Computed values

## hexagonal Co₆PtNi (P6̄m2, #187)
GGA-PBEsol results
a-axis lattice constant: 5.030 Å
c: 4.031 Å
crystallographic density D_x: 11.42 g/cm³
average nearest-neighbor distance: 2.447 Å
shortest Ni–X distance (X in the first shell): 2.488 Å
maximum distance from Ni to its first-shell neighbors: 2.516 Å

## rock-salt LaP
GGA-PBE results
a-axis lattice constant: 6.053 Å
crystallographic density D_x: 5.087 g/cm³
average nearest-neighbor distance: 3.027 Å
shortest P–X distance (X in the first shell): 3.027 Å
maximum distance from P to its first-shell neighbors: 3.027 Å
measured: a = 6.01 Å (rock-salt), density = 5.22 g/cm³

## orthorhombic RhCu (Pmma, #51), uniaxial [010] strain of +2.4%
GGA-PBE results
a-axis lattice constant: 4.317 Å
b lattice parameter: 2.750 Å
c: 4.496 Å
crystallographic density D_x: 10.36 g/cm³
average nearest-neighbor distance: 2.613 Å
shortest Cu–X distance (X in the first shell): 2.606 Å

## orthorhombic CoCu₄In (Cmc2₁, #36)
GGA-PBE results
a-axis lattice constant: 4.871 Å
b lattice parameter: 8.501 Å
c: 7.857 Å

## orthorhombic MgScB₄ (Pmmm, #47)
GGA-PBEsol results
a-axis lattice constant: 3.108 Å
b lattice parameter: 3.500 Å
c: 5.318 Å
crystallographic density D_x: 3.229 g/cm³
average nearest-neighbor distance: 2.011 Å

## β-GeBr₄, (001) plane strained biaxially by +3%
r2SCAN+D3(BJ) results
a-axis lattice constant: 10.44 Å
b lattice parameter: 6.946 Å
c: 10.11 Å
crystallographic density D_x: 3.645 g/cm³
average nearest-neighbor distance: 2.282 Å
shortest Ge–X distance (X in the first shell): 2.279 Å
measured: GeBr4 (P21/c): a = 10.183, b = 6.779, c = 10.292 Å (single crystal, 93 K, single-crystal X-ray diffraction, on the paper's own axes)

## tetragonal SrCaW₂O₆ (P4/mmm, #123)
GGA-PBEsol results
a-axis lattice constant: 3.951 Å
c: 7.900 Å
crystallographic density D_x: 7.964 g/cm³
average nearest-neighbor distance: 2.134 Å

## Ta4VC5 (R-3m)
GGA-PBEsol results
a-axis lattice constant: 3.108 Å
c: 37.76 Å
crystallographic density D_x: 13.16 g/cm³
average nearest-neighbor distance: 2.181 Å